First-principles data

HSE predicts that NaScC₂O₆ (space group R3̄, no. 148) has a computed Eg (direct) of 6.27 eV, a mass density of 2.77 g cm⁻³ and an energy relative to competing phases of -115 meV/atom.
r²SCAN predicts that CsLuHfO4 (space group P-1) has a mass density of 6.89 g cm⁻³, an energy relative to competing phases of 28 meV/atom and an E_coh of 6.58 eV/atom.
derived from the RPA on formation and cohesion (on PBEsol's orbitals) predicts that Li₃Ga₂H₁₂B (space group C2, no. 5) has a RPA formation energy per H atom of -0.27 eV.
HSE predicts that PdBa₂TeO₆ (space group Fm3̄m, no. 225) has a computed Eg (direct) of 1.66 eV.
r²SCAN predicts that half-Heusler NiCrAs has a net magnetic moment μ of 1.0 μ_B/atom. As measured, NiCrAs (P-62m) has a saturation moment per atom of 0.3713 μB (powder, 4.2 K, SQUID magnetometry).
HSE predicts that TiBa₄Po₃O₁₂ (space group R3, no. 146) has a heat of formation of -2.1 eV/atom.
r²SCAN gives Zr3Pt4 (space group R-3) a heat of formation of -1.2 eV/atom.
r2SCAN+U+rVV10 predicts that MnWI₅ (manganese tungsten iodide) (space group Cmme, no. 67) has a net magnetic moment μ of 0.0 μ_B/atom.
HSE gives Ba2YRuO6 (space group Fm-3m) a saturation magnetisation μ_0M_s of 0.00 T.
r²SCAN gives Na₃B₅O₉ (space group P1, no. 1) a mass density of 2.52 g cm⁻³, an energy relative to competing phases of 49 meV/atom and an E_coh of 5.97 eV/atom.
r²SCAN predicts that BaPdF₄ (barium palladium fluoride) (space group Cmc2₁, no. 36) has a net magnetic moment μ of 0.0 μ_B/atom.
r2SCAN+D4 predicts that BiF5 (space group P4/nbm) has a heat of formation of -1.7 eV/atom.
r2SCAN with independent particles and HSE06's gap, at 589 nm gives PdGeF₈ (space group C2, no. 5) (gap: HSE06, wavelength: 589, thickness: 500) a real part of the refractive index at 589 nm (provided the direct gap exceeds the photon energy) of 1.76 and a refractive-index anisotropy Δn at 589 nm (when below the direct energy gap) of 0.045.
r2SCAN+rVV10 gives CaNdAlO₄ (calcium neodymium aluminum oxide) (space group P4/nmm, no. 129) a G of 103 GPa and a tensile modulus of 258 GPa.
GGA-PBE predicts that MnSi (manganese silicide) (space group Pm3̄m, no. 221) has an incompressibility of 227 GPa. When MnSi (P213) is measured, the bulk modulus is 164 GPa.
r2SCAN+rVV10 gives Pb3S2Br2 (space group R-3m) a mass density of 6.74 g cm⁻³, an energy relative to competing phases of 26 meV/atom and an E_coh of 3.44 eV/atom.
r²SCAN predicts that LiNa₇Ge₄O₁₂ (space group P2/m, no. 10) has a mass density of 4.45 g cm⁻³ and an E_coh of 4.37 eV/atom.
r²SCAN predicts that intermetallic Sc₂Rh₉Zn₉ (space group C2/m, no. 12) has a mass density of 9.57 g cm⁻³, an energy relative to competing phases of 1 meV/atom, an E_coh of 4.10 eV/atom and a N(EF) of 0.34 per eV per atom.
r²SCAN gives Gd3NiRh2Sn3 (space group P-62m) a mass density of 9.67 g cm⁻³, an energy relative to competing phases of -4 meV/atom, an E_coh of 4.98 eV/atom and a N(EF) of 0.51 per eV per atom.
r2SCAN+U predicts that LiMn₃O₆ (lithium manganese oxide) (space group Pmn2₁, no. 31) has a volume per atom of 10 A^3/atom.
r²SCAN gives DyCuGe2 (space group Cmcm) a volume per atom of 18 A^3/atom.
r2SCAN+U+rVV10 predicts that Rb₂CrTiCl₆ (rubidium chromium titanium chloride) (space group C2/m, no. 12) has an energy relative to competing phases of 4 meV/atom.
HSE predicts that LiF (lithium fluoride) (space group P6₃/mmc, no. 194) has a computed E_gap of 10.1 eV. In experiments on LiF (rock-salt, Fm-3m), the band gap is 14.0 eV (approximate).
r²SCAN gives RhSbTe (space group Pmn2₁, no. 31) a heat of formation of -0.6 eV/atom.
r2SCAN+rVV10 gives NbF₄ (niobium fluoride) (space group I4/mmm, no. 139) a volume per atom of 13 A^3/atom.
r²SCAN predicts that spinel MnCr2S4 (space group Fd-3m) has a highest magnetic moment on any atom of 4.14 Bohr magnetons, a saturation magnetisation μ_0M_s of 0.54 T and an energy change from FM to the most stable non-FM ordering of -5 meV per magnetic atom. As measured, it has an ordered moment of 4.7 μB (powder, for Mn, 4.2 K, neutron diffraction) and a net moment of 0.176 μB/atom (roughly, in a non-collinear structure of the Yafet–Kittel type, at 1.8 K, by SQUID magnetometry, on a single crystal).
r2SCAN+rVV10 predicts that GaSbO₄ (space group Pnc2, no. 30) has a mass density of 6.73 g cm⁻³ and an E_coh of 4.72 eV/atom. When GaSbO4 (rutile, P42/mnm) is measured, the density is 6.54 g/cm³.
GGA-PBE predicts that rammelsbergite (NiAs₂) has a net magnetic moment μ of 0.0 μ_B/atom.
PBE0 gives Ba₃Ni₂O₁₂P₂ (space group C2/m, no. 12) a heat of formation of -2.3 eV/atom.
r2SCAN+rVV10 gives scheelite-type NH₄ReO₄ a net magnetic moment μ of 0.0 μ_B/atom.
r²SCAN gives MgThN₂ (magnesium thorium nitride) (space group I4₁/amd, no. 141) (no spin) a heat of formation of -1.3 eV/atom.
GGA-PBE predicts that NbOF (space group R3m) has a volume per atom of 14 A^3/atom.